{"formula": "ordered Sn₀.₁₂₅Si₀.₈₇₅", "sg": "P4̄m2", "xc": "GFN1-xTB (tight binding)", "shear modulus (Hill average) [GPa]": 38.62, "Young's modulus (Hill average) [GPa]": 100.0, "elastic constant C11 [GPa]": 140.1, "elastic constant C12 [GPa]": 39.79, "elastic constant C13 [GPa]": 62.47, "elastic constant C33 [GPa]": 122.3}
{"formula": "CoCu3", "sg": "P-6m2", "xc": "EAM (force field)", "shear modulus (Hill average) [GPa]": 52.02, "Young's modulus (Hill average) [GPa]": 138.8, "elastic constant C11 [GPa]": 226.8, "elastic constant C12 [GPa]": 121.7, "elastic constant C13 [GPa]": 74.41, "elastic constant C33 [GPa]": 259.4}
{"formula": "SnO₂ (stannic oxide)", "sg": "Pbcn", "case": "on the lattice of PbO2", "xc": "PET-OMat-S (machine-learned potential)", "shear modulus (Hill average) [GPa]": 57.81, "Young's modulus (Hill average) [GPa]": 133.6, "Poisson's ratio (Hill average)": 0.155, "longitudinal speed of sound in a polycrystal [km/s]": 4.944, "transverse speed of sound in a polycrystal [km/s]": 3.159, "elastic Debye temperature [K]": 424.8, "measured": "unstrained SnO2 (P42/mnm): Young's modulus 263 GPa (298 K); unstrained SnO2 (cassiterite (rutile structure), P42/mnm): shear modulus 101.8 GPa (298 K, isotropic average); unstrained SnO2 (cassiterite, P42/mnm): longitudinal speed of sound 6.95 km/s; unstrained SnO2 (rutile, P42/mnm): Poisson's ratio 0.294 (298 K, Hill average from single-crystal constants, ultrasonic pulse), transverse speed of sound 3.818 km/s (298 K, Hill average from single-crystal constants, ultrasonic pulse), Debye temperature 563 K"}
{"formula": "Fe₄MnNi₂", "sg": "R3̄m", "xc": "PET-OMat-S (machine-learned potential)", "shear modulus (Hill average) [GPa]": 48.24, "Young's modulus (Hill average) [GPa]": 130.7, "elastic constant C11 [GPa]": 261.0, "elastic constant C12 [GPa]": 113.1, "elastic constant C13 [GPa]": 74.45, "elastic constant C33 [GPa]": 300.4}
{"formula": "Fe₃CoPdCu", "sg": "Amm2", "xc": "PET-OMat-S (machine-learned potential)", "shear modulus (Hill average) [GPa]": 63.27, "Young's modulus (Hill average) [GPa]": 165.7}
{"formula": "Ga₆P₄AsSb", "sg": "Cm", "xc": "GFN1-xTB (tight binding)", "shear modulus (Hill average) [GPa]": 33.79, "Young's modulus (Hill average) [GPa]": 86.26, "Poisson's ratio (Hill average)": 0.276, "Vickers hardness (empirical estimate) [GPa]": 5.103, "longitudinal speed of sound in a polycrystal [km/s]": 5.032, "transverse speed of sound in a polycrystal [km/s]": 2.797}
{"formula": "Ir₃NiSi₈", "sg": "Pmmm", "xc": "MACE-MPA-0 (machine-learned potential)", "shear modulus (Hill average) [GPa]": 34.90, "Young's modulus (Hill average) [GPa]": 98.29}
{"formula": "zinc-blende GaSb", "sg": "F-43m", "xc": "PET-OMat-S (machine-learned potential)", "shear modulus (Hill average) [GPa]": 30.08, "Young's modulus (Hill average) [GPa]": 74.00, "elastic constant C11 [GPa]": 74.13, "elastic constant C12 [GPa]": 31.41, "elastic constant C44 [GPa]": 37.85, "Poisson's ratio (Hill average)": 0.230, "measured": "shear modulus 34.2 GPa (isotropic average of measured elastic constants), Young's modulus 76 GPa (cubic, 298 K), C11 88.3 GPa (zincblende, 300 K), C12 40.4 GPa (ZnS type, single crystal, adiabatic), C44 43.3 GPa (zincblende, single crystal), Poisson's ratio 0.3 (sphalerite)"}
{"formula": "GeSc2Se2Te2", "sg": "P1", "xc": "PET-OMat-S (machine-learned potential)", "shear modulus (Hill average) [GPa]": 19.77, "Young's modulus (Hill average) [GPa]": 46.99, "highest zone-centre vibration of the computed cell [cm⁻¹]": 253.8, "energy relative to the Imm2 order [meV/atom]": 22.29}
{"formula": "wurtzite zinc(II) oxide", "xc": "PBE", "shear modulus (Hill average) [GPa]": 40.97, "Young's modulus (Hill average) [GPa]": 111.2, "elastic constant C11 [GPa]": 187.2, "elastic constant C12 [GPa]": 108.0, "elastic constant C13 [GPa]": 93.03, "measured": "shear modulus 45.5 GPa (298 K, isotropic average from single-crystal elastic constants), Young's modulus 119 GPa (ceramic, 298 K, 0.5% porosity), C11 206 GPa (wurtzite, 298 K), C12 121.1 GPa (single crystal, 300 K), C13 105.1 GPa (zincite, single crystal, 298 K)"}
{"formula": "Mo₃Ag", "sg": "Pm3̄m", "xc": "EAM (force field)", "shear modulus (Hill average) [GPa]": 47.52, "Young's modulus (Hill average) [GPa]": 129.2, "elastic constant C11 [GPa]": 190.1, "elastic constant C12 [GPa]": 135.3, "elastic constant C44 [GPa]": 68.73, "Poisson's ratio (Hill average)": 0.360}
{"formula": "ordered Si₀.₅Ge₀.₅", "sg": "P6̄m2", "xc": "r²SCAN", "shear modulus (Hill average) [GPa]": 62.74, "Young's modulus (Hill average) [GPa]": 150.8, "elastic constant C11 [GPa]": 179.4, "elastic constant C12 [GPa]": 45.06, "elastic constant C13 [GPa]": 26.68}
{"formula": "CoAu₂Ag", "sg": "Pmm2", "xc": "EAM (force field)", "shear modulus (Hill average) [GPa]": 37.43, "Young's modulus (Hill average) [GPa]": 104.2, "Poisson's ratio (Hill average)": 0.392, "longitudinal speed of sound in a polycrystal [km/s]": 3.742, "transverse speed of sound in a polycrystal [km/s]": 1.580, "elastic Debye temperature [K]": 213.2}
{"formula": "LiCuIBr", "sg": "P3m1", "xc": "PBEsol", "shear modulus (Hill average) [GPa]": 8.89, "Young's modulus (Hill average) [GPa]": 24.16, "elastic constant C11 [GPa]": 48.80, "elastic constant C12 [GPa]": 27.68, "elastic constant C13 [GPa]": 17.97}
{"formula": "Al₆PAs₅", "sg": "P3m1", "xc": "SevenNet-l3i5 (machine-learned potential)", "shear modulus (Hill average) [GPa]": 32.63, "Young's modulus (Hill average) [GPa]": 84.48, "elastic constant C11 [GPa]": 119.0, "elastic constant C12 [GPa]": 47.52, "elastic constant C13 [GPa]": 39.08, "elastic constant C33 [GPa]": 126.9}
{"formula": "ScGa₅N₆", "sg": "Cm", "xc": "GFN1-xTB (tight binding)", "shear modulus (Hill average) [GPa]": 40.30, "Young's modulus (Hill average) [GPa]": 106.9, "Poisson's ratio (Hill average)": 0.326, "longitudinal speed of sound in a polycrystal [km/s]": 5.404, "transverse speed of sound in a polycrystal [km/s]": 2.744, "elastic Debye temperature [K]": 396.1}